Q: What does r2SCAN give for monoclinic N4NbTa3 (#8)?
A: The computed band gap is 0.0 eV.

Q: What does PET-MAD-S 1.6 (machine-learned potential) give for D022 Al3Ta (#139) (remark: without LO-TO splitting)?
A: The highest zone-center phonon is 357 cm⁻¹.

Task: estimate the PBEsol result for B4N3P (Cm) (-0.75% biaxial strain in the (001) plane).
Answer: electron effective mass 0.43 electron masses

Task: estimate the PBE result for orthorhombic SiTi (#65) (under biaxial strain of +2% in the (001) plane).
Answer: lattice constant a 3.728 Å, lattice constant b 4.270 Å, lattice constant c 3.751 Å, density 4.224 g/cm³, mean distance to the nearest neighbour 2.644 Å and shortest distance from Ti to its first shell of neighbours 2.644 Å
As measured, unstrained SiTi (orthorhombic, Pnma) has a density of 4.34 g/cm³ (printed as specific gravity).

Q: What does PET-MAD-S 1.6+D3(BJ) (machine-learned potential) give for In5AlAs6 (P3m1) (-1.5% biaxial strain in the (0001) plane)?
A: The volume is 26 Å³ per atom.

Q: What does PBE give for tetragonal LaNbSe4 (#88) (under biaxial strain of -3% in the (001) plane)?
A: The strain normal to the (001) plane is 3.981 %.

Task: estimate the CHGNet 0.3.0 (machine-learned potential) result for CuO (P42/mmc) (-4.5% biaxial strain in the (001) plane).
Answer: volume 11 Å³ per atom
When unstrained CuO (C2/c) is measured, the volume is 10.13 Å³/atom (diffraction).

Task: estimate the PET-MAD-S 1.6 (machine-learned potential) result for CuPt-type As2GaIn.
Answer: lowest optical phonon at the zone centre (negative if imaginary) 52.56 cm⁻¹

Task: estimate the PBE result for monoclinic Al9Co2 (#14).
Answer: formation energy -0.3 eV per atom
Experimentally, it has a formation enthalpy of -330 kJ/mol.

Task: estimate the PBEsol+D3(BJ) result for monoclinic SSb4Te5 (#6) (under uniaxial strain of +3% in the [001] direction, other dimensions fixed).
Answer: computed smallest direct gap 0.340 eV

Task: estimate the PBEsol result for rhombohedral GaO4TlZn (#160) (3 GPa) (remark: doubtful).
Answer: hole mass (harmonic mean over directions) 0.631 m_e

Task: estimate the PBEsol result for tetragonal Nb2O9SnSr3 (#123).
Answer: volume 13 Å³ per atom

Q: What does PBE give for orthorhombic AgCe2CoIn (#26) (under biaxial strain of +1% in the (100) plane)?
A: The magnetic moment is 0.0 μB per atom.

Q: What does MACE-MPA-0 (machine-learned potential) give for orthorhombic GaIn2Sb5Tl2 (#44)?
A: The volume is 36 Å³ per atom.

Q: What does r2SCAN+rVV10 give for monoclinic Br2Mn (#12) (under biaxial strain of -0.8% in the (001) plane)?
A: The magnetic moment is 0.0 μB per atom.

Q: What does PBE+U give for Na8MnO6 (P63cm)?
A: The magnetic moment is 0.2 μB per atom.

Task: estimate the PBEsol result for orthorhombic Al4Cu3Ni (#47) (+3.6% strain applied along the [100] axis).
Answer: volume 13 Å³ per atom

Task: estimate the MACE-MPA-0 (machine-learned potential) result for rhombohedral C2HgMgO6 (#148).
Answer: elastic constant C44 15.00 GPa, Poisson's ratio (Hill average) 0.373, longitudinal speed of sound in a polycrystal 5.058 km/s, transverse speed of sound in a polycrystal 2.274 km/s and elastic Debye temperature 342.8 K

Q: What does GW (G₀W₀@PBE) give for tetragonal CCu2N2 (#139) (-2.25% biaxial strain in (100), no Poisson relaxation)?
A: The computed band gap is 1.0 eV.

Q: What does PET-OMAD-S (machine-learned potential) give for trigonal MoN4TaW2 (#156)?
A: The volume is 12 Å³ per atom.

Task: estimate the optB86b-vdW result for CsCl-type AuLi (remark: doubtful).
Answer: mean Fermi velocity 9.403 10⁵ m/s

Task: estimate the PBE result for CsMn2P2 (I4/mmm) (-0.75% biaxial strain in the (110) plane).
Answer: volume 21 Å³ per atom
Experimentally, unstrained CsMn2P2 (I4/mmm) has a volume of 23.87 Å³/atom (diffraction).

Task: estimate the PBEsol result for hexagonal Mn3Sn2V3 (#187) (under biaxial strain of +1.6% in the (0001) plane).
Answer: strain normal to the (0001) plane -1.823 %

Q: What does PET-OMat-S (machine-learned potential) give for tetragonal Ni2PdRuSi8 (#123)?
A: The volume is 14 Å³ per atom.

Q: What does PET-MAD-S 1.6 (machine-learned potential) give for Zr2MoN3 (P-3m1)?
A: The bulk modulus is 237 GPa.

Task: estimate the PBE result for orthorhombic Al2As3In4P3 (#25) (-3% biaxial strain in (001), no Poisson relaxation).
Answer: computed band gap 0.7 eV

Task: estimate the r2SCAN+D3(BJ)-ATM result for LiBiTeO6 (Imma).
Answer: volume 15 Å³ per atom

Q: What does LAK give for rock-salt NaBr (Fm-3m) (-1.2% biaxial strain in the (001) plane)?
A: The volume is 25 Å³ per atom.
In the lab, unstrained NaBr (Fm-3m) shows a volume of 26.64 Å³/atom (diffraction).

Task: estimate the GLLB-SC result for WO3 (P4/nmm) (remark: doubtful).
Answer: electron effective mass 0.37 electron masses
When WO3 (P21/c) is measured, the electron mass is 0.9 m_e (298 K, approximate value).

Task: estimate the PBEsol result for YNbO4 (I-4m2) (+2% uniaxial strain along [110], other dimensions held).
Answer: energy relative to the unstrained cell 3.934 meV/atom and uniaxial stress, positive in tension 4.675 GPa

Task: estimate the PBEsol result for orthorhombic HfNbSi4Ti2 (#47).
Answer: formation energy -0.5 eV per atom

Task: estimate the PBEsol result for rhombohedral CdPb3SSe3 (#160) (under biaxial strain of -2% in the (0001) plane).
Answer: lattice constant a 4.118 Å, lattice constant c 41.91 Å, density 8.117 g/cm³, mean distance to the nearest neighbour 2.913 Å, shortest distance from Cd to its first shell of neighbours 2.827 Å and longest distance from Cd to its first shell of neighbours 2.828 Å